Crystal  Symmetry  System  experiment  Functional  Remark  Heat of formation [eV/atom]
AlYSc2Si4O14  C2  -  -  WC  doubtful: it includes the strain energy of another functional's geometry  -3.23
In3Ga3Te5Se  Pm  -  -  SevenNet-l3i5 (machine-learned potential)  -  -0.27
ordered Sn1.5Ge1.5N4  Pm  -  -  PET-OMAD-S (machine-learned potential)  -  0.05
Co4AgCuNa2O8  P-1  -  -  GGA-PBEsol  doubtful: it relaxed to a cell whose proportions differ from the given one's by over 8%  -1.03
ReNbSi4  C2/m  -  -  GGA-PBEsol  doubtful: it includes the strain energy of another functional's geometry  -0.54
Ni2Pt3CoFe2  R3m  -  -  PET-OMat-S (machine-learned potential)  -  -0.02
ordered W0.5Mo0.5Te2  Pmma  -  -  rev-vdW-DF2  -  -0.16
RbAuBr3  C2/m  -  -  MS2  doubtful: it includes the strain energy of another functional's geometry  -0.94
Mo8V2Ge3Si3  C2  -  -  r2SCAN meta-GGA  -  -0.33
TiHf3La4O14  R-3m  -  -  r2SCAN meta-GGA  -  -3.87
PdPt  C2/m  -  -  PET-OMAD-S (machine-learned potential)  -  -0.04
AlB2N2P  Imm2  -  -  GGA-PBEsol  -  -0.54
In6Se5S  Cm  atomically thin sheet, 1-layer  -  r2SCAN+rVV10  doubtful: it includes the strain energy of another functional's geometry  -0.61
TiVO4  P-421m  -  -  WC  doubtful: it includes the strain energy of another functional's geometry  -2.87
ordered NbAs0.625P0.375  P1  -  -  GGA-PBEsol  doubtful: it includes the strain energy of another functional's geometry  -0.84
Ti3Cu2TeP6O24  R3  -  -  r2SCAN meta-GGA  -  -2.32
MnScO3  P6_3cm  -  -  GGA-PBEsol  -  -2.69
KNa5Au2O2  I4/mmm  -  -  r2SCAN meta-GGA  doubtful: it includes the strain energy of another functional's geometry  -0.91
SnNa8GeO6  P1  -  -  GGA-PBEsol  -  -1.46
HfSn2S5Se  Cm  sheet, 1 layer  -  PET-OMAD-S+D3(BJ) (machine-learned potential)  -  -0.76
hydrophilite (calcium dichloride)  -  -  formation enthalpy = -795.4 kJ/mol (quoted from a thermochemical compilation)  GGA-PBEsol  doubtful: it includes the strain energy of another functional's geometry  -2.45
Ga2AlInO6  R3  -  -  revPBE  doubtful: it includes the strain energy of another functional's geometry  -1.83
KInTe2  I4/mcm  -  -  DFT-LDA  -  -0.70
BiSbS2Br2  Pmn21  -  -  PBE+D4  doubtful: it includes the strain energy of another functional's geometry  -0.69
epsilon-SnAg3  -  -  formation enthalpy = -0.0435 eV/atom (298 K)  r2SCAN+D3(BJ)+SOC  doubtful: it includes the strain energy of another functional's geometry  0.02
zinc metagermanate  C2/c  -  -  PBE+D3(BJ)  doubtful: it includes the strain energy of another functional's geometry  -1.55
Ti2ZnMgO6  R3  -  -  r2SCAN meta-GGA  -  -2.99
PtSeTe  P-3m1  -  -  GGA-PBE  -  -0.34
HfZrS4  P2/m  sheet, 1 layer  -  DFT-LDA  doubtful: it includes the strain energy of another functional's geometry  -1.64
Al3P2As  P3m1  -  -  PET-MAD-S 1.6 (machine-learned potential)  -  -0.69
B2 CdSc  -  -  -  GGA-PBE  doubtful: it includes the strain energy of another functional's geometry  -0.28
Lu2MgS4  Fd-3m  -  -  PBE+D3(BJ)  -  -2.03